First-principles data

We ran PBEsol on corundum-type In2O3 [R-3c] and found that its volume is 12.8 Å³ per atom. When it is measured, the volume is 12.61 Å³/atom (diffraction).
When Ca2SbH [P-6m2] (at 6 GPa) is calculated with LAK, the volume is 30.0 Å³ per atom.
We ran PET-MAD-S 1.6 (machine-learned potential) on InGaAs2 [P3m1] and found that its ΔHf is -0.37 eV/atom.
When rhombohedral WS2 ([1-100]–[0001] shear strain: +3.6%) is calculated with PBE0, the calculated energy band gap is 2.13 eV. Measurements on unstrained WS2 (3R, R3m) find an optical gap of 2.07 eV.
When MoTiN2 [P-6, #174] (under biaxial strain of -0.8% in the (0001) plane) is calculated with r2SCAN, the volume is 10.4 Å³ per atom.
We ran PBE+D3(BJ) on a sheet of Bi2SeTe2 (remark: doubtful) and found that its electron affinity χ is 4.74 eV.
We ran LAK on PbSn2Si [R3m, #160] and found that its volume is 35.0 Å³ per atom.
We ran PBE on AgLiB2Ge2 [P-3m1, #164] and found that its volume is 14.7 Å³ per atom.
When HfTiSi2 [Pmmm, #47] is calculated with SCAN, the calculated energy band gap is 0.00 eV.
When CaF2-type NiSi2 is calculated with MACE-MPA-0 (machine-learned potential) (remark: without LO-TO splitting), the highest Γ-point phonon frequency is 269 1/cm.
We ran LDA on Al2InScN4 [P4/mmm, #123] (remark: doubtful: the gap is so narrow that the bands may be inverted) and found that its hole eff. mass (directional harmonic avg.) is 0.482 m0.
We ran PET-OMat-S (machine-learned potential) on Sn3TiS4Te4 [R3m, #160] (remark: without LO-TO splitting) and found that its highest Γ-point phonon frequency is 326 1/cm.